Calculated properties

We ran GFN1-xTB (tight binding) on SiGe (#156) and found that its volume is 23.0 Å³ per atom. When 1T-HfSe2 (#164) (under 3 GPa) is calculated with r2SCAN+D3(BJ), the volume is 23.4 Å³ per atom. When HfSiC2 (#186) is calculated with SevenNet-0 (machine-learned potential), the volume is 12.8 Å³ per atom. When Ti2S3Te (#166) is calculated with GGA-PBEsol, the volume is 20.3 Å³ per atom. When Mn2Sb2Te5 (#164) (-0.75% axial strain in the [11-20] direction) is calculated with PBE+D3(BJ), the volume is 27.4 Å³ per atom. We ran GGA-PBEsol on NiAl2 (#164) and found that its volume is 13.5 Å³ per atom. We ran GGA-PBE on LaH2F (#191) (+1% axial strain in the [11-20] direction) and found that its volume is 17.8 Å³ per atom. We ran GGA-PBE on TaWAl10 (P312) (-1.2% uniaxial strain along [11-20]) and found that its volume is 15.8 Å³ per atom. We ran GGA-PBE on NaAgS (#62) (under 2 GPa) and found that its volume is 18.9 Å³ per atom. We ran PET-MAD-S 1.6 (machine-learned potential) on YScInN3 (#12) (under 8 GPa) and found that its volume is 12.4 Å³ per atom. We ran GGA-PBEsol on CoSb6Te2 (#189) and found that its volume is 25.6 Å³ per atom. When NiSi2 (#225) (+2% isotropic strain within the (001) plane) is calculated with BLYP, the volume is 14.5 Å³ per atom. In the lab, unstrained NiSi2 (Fm-3m) shows a volume of 13.17 Å³/atom (diffraction). When pyrochlore Y2Hf2O7 is calculated with PET-OMat-S (machine-learned potential), the volume is 13.2 Å³ per atom. We ran MS2 on Li2TaSbO6 (#83) and found that its volume is 11.2 Å³ per atom. When La2CoTiO6 (Fm-3m) is calculated with GGA-PBEsol, the volume is 11.4 Å³ per atom. When YNi2Si2 (#139) is calculated with GGA-PBEsol, the volume is 14.6 Å³ per atom. Measurements on it find a volume of 14.97 Å³/atom (diffraction). When Zn3SeTe2 (#156) is calculated with GGA-PBEsol, the volume is 26.1 Å³ per atom. We ran GGA-PBEsol on K2TaNbO6 (#123) and found that its volume is 12.7 Å³ per atom. We ran GGA-PBEsol on YLuO3 (#161) (-0.75% axial strain in the [11-20] direction) and found that its volume is 13.8 Å³ per atom. When TiPtSe4 (P2/m) (at 8 GPa) is calculated with r2SCAN+D3(BJ), the volume is 19.1 Å³ per atom. When SrMg2N2 (#164) (-2.4% isotropic strain within the (0001) plane) is calculated with MACE-MPA-0+D3(BJ) (machine-learned potential), the volume is 13.7 Å³ per atom. When beta-NaS (#194) (under 2 GPa) is calculated with SevenNet-l3i5 (machine-learned potential), the volume is 21.0 Å³ per atom. Measurements on NaS (R-3m) at ambient pressure find a volume of 26.23 Å³/atom (diffraction). When Ga2AlSb3 (#12) (+1% isotropic strain within the (001) plane) is calculated with r²SCAN, the volume is 23.5 Å³ per atom. We ran r²SCAN on CoPtPAs (Pmm2) and found that its volume is 14.7 Å³ per atom.